Simulation summary

formula, symmetry, case, observed, method, remark, result
Al2TiN3, "Pmmn, No. 59", -, -, DFT-PBEsol, -, length of lattice vector a 2.887 Å; length of lattice vector b 4.096 Å; cell parameter along the c axis 8.789 Å; theoretical density 4.596 g/cm^3; average distance from each atom to its closest neighbor 2.021 Å
clausthalite (PbSe), -, -, "smallest direct gap = 0.29 eV (rocksalt, 300 K)", DFT (LDA), -, calculated Eg (direct) 0.271 eV
AlInSb2, "P-4m2, No. 115", pressurized to 8 GPa, -, DFT (LDA), without LO-TO splitting, highest Γ-point phonon frequency 358 cm-1
HfTiW2Mo2, Imm2, +1% biaxial strain in the (001) plane, -, DFT-PBEsol, -, largest W–ligand distance in the first coordination shell 2.675 Å; εzz (z normal to the (001) plane) -1.097 %
MgGeSi2N4, "I-4, No. 82", -, -, PET-OMat-S (machine-learned potential), -, elastic stiffness coefficient c11 258.0 GPa; elastic stiffness coefficient c12 100.4 GPa; elastic stiffness coefficient c13 134.1 GPa; elastic stiffness coefficient c33 153.1 GPa; elastic stiffness coefficient c44 -371.9 GPa
HfSiO4, "Cmmm, No. 65", -, -, optB88-vdW, -, wavenumber of the lowest-lying optical phonon at the Brillouin zone centre (negative if imaginary) 187.8 cm-1
YMgKN2, "P-4m2, No. 115", -, -, revPBE+SOC, -, conduction-band effective mass 0.34 m0
CsCl-type ZnAg, -, -, volume = 15.72 Å³/atom (diffraction), CHGNet 0.3.0 (machine-learned potential), -, volume 16.1 Å³/atom
NaLaZr2O6, Cm, -, -, DFT-r2SCAN, doubtful, conduction-band effective mass 0.75 m0
ZnCu3NiCo3, "P-6m2, No. 187", pressurized to 6 GPa, -, DFT-PBEsol, -, volume 10.8 Å³/atom
Tl4TiSnF12, P-3m1, -, -, MACE-MPA-0 (machine-learned potential), without LO-TO splitting, highest Γ-point phonon frequency 554 cm-1
IrCaO3, "Cmcm, No. 63", pressurized to 16 GPa, -, DFT-PBEsol, doubtful, density of states N(E) averaged over approximately EF ± 0.2 eV 0.607 states/eV per atom; highest spin moment of any atom 0.143 Bohr magnetons
CdF2, -, sheet, -, RPBE, doubtful, harmonic average of the effective mass of holes over crystal directions 4.059 m0
Zn2SbBr, P3m1, -, -, PBE+D3(BJ), -, volume 28.8 Å³/atom
Sn5Si7, "Cm, No. 8", -, -, DFT-r2SCAN, -, length of lattice vector a 18.24 Å; length of lattice vector b 4.158 Å; cell parameter along the c axis 8.373 Å; theoretical density 4.246 g/cm^3; average distance from each atom to its closest neighbor 2.483 Å; β (conventional cell) 103.2 °
WMo2SnSe8, P-6m2, -, -, PBE+D3(BJ), -, formation energy from the elements -0.44 eV atom⁻¹
SnSi3C4, "P-43m, No. 215", pressurized to 4 GPa, -, DFT-PBEsol, -, total (electronic + ionic) dielectric constant 11.5
Pb2SeTe, "R-3m, No. 166", -, -, PET-MAD-S 1.6 (machine-learned potential), -, volume 32.4 Å³/atom
ReMoS4, -, "sheet, -0.8% uniaxial strain in its plane, at right angles to a shortest lattice vector", -, DFT-PBE, -, workfunction 4.28 eV
GeZr2TiO8, "Pmm2, No. 25", lattice fixed to that of HfZr2TiO8, -, mBJ, -, conduction-band effective mass 0.82 m0
Al5PAs3Sb, "R3m, No. 160", -, -, GFN1-xTB (tight binding), -, volume 22.2 Å³/atom
GaP, "R-3m, No. 166", -, "GaP (F-43m): electron mass = 0.25 m_e (n-type, cyclotron mass, B along [100], pulsed-field cyclotron resonance)", r²SCAN+D3(BJ), -, conduction-band effective mass 0.28 m0
NaLaTi2O6, P4/mmm, -, -, DFT-PBEsol, -, length of lattice vector a 3.851 Å; cell parameter along the c axis 7.793 Å; theoretical density 5.082 g/cm^3; average distance from each atom to its closest neighbor 2.077 Å
SnGe3C4, "C2/m, No. 12", -, -, DFT-r2SCAN, -, formation energy from the elements 0.59 eV atom⁻¹
HfSc2SrO6, "P4/mmm, No. 123", pressurized to 3 GPa, -, MACE-MPA-0 (machine-learned potential), -, volume 12.7 Å³/atom
Sn3Ge3N8, "C2, No. 5", "+1% [100] uniaxial strain, lateral dimensions fixed", -, HSE06@PBE, -, calculated energy band gap 1.76 eV
Sc2YLaO6, "P-3m1, No. 164", biaxially strained by +1% in the (10-10) plane, -, MACE-MPA-0 (machine-learned potential), -, volume 14.7 Å³/atom
MoWS2Se2, "Pm, No. 6", biaxially strained by -4.5% in the (001) plane, "MoWS2Se2 (alloy, P63/mmc): optical gap = 1.74 eV (nanostructure, UV-Vis absorbance)", GW (G0W0@PBE), doubtful, calculated energy band gap 1.27 eV
TiMo, Cmmm, +3.38% shear strain between [100] and [010], -, DFT-PBEsol, -, wavenumber of the lowest-lying optical phonon at the Brillouin zone centre (negative if imaginary) 174.5 cm-1
Ge3C, "P-4m2, No. 115", -, -, DFT-PBE, without LO-TO splitting, highest Γ-point phonon frequency 536 cm-1
Ge2Si, "I-4m2, No. 119", biaxially strained by +2% in the (110) plane, -, PET-MAD-S 1.6 (machine-learned potential), -, wavenumber of the lowest-lying optical phonon at the Brillouin zone centre (negative if imaginary) 87.10 cm-1
PbCdTi2, "Pmmm, No. 47", biaxially strained by -1.5% in the (001) plane, -, DFT-PBEsol, -, density of states N(E) averaged over approximately EF ± 0.2 eV 0.819 states/eV per atom; ⟨vF⟩ 3.082 10⁵ m/s; energy relative to the unstrained structure 5.444 meV atom⁻¹; direction-averaged in-plane stress σip (positive for tension) -3.011 GPa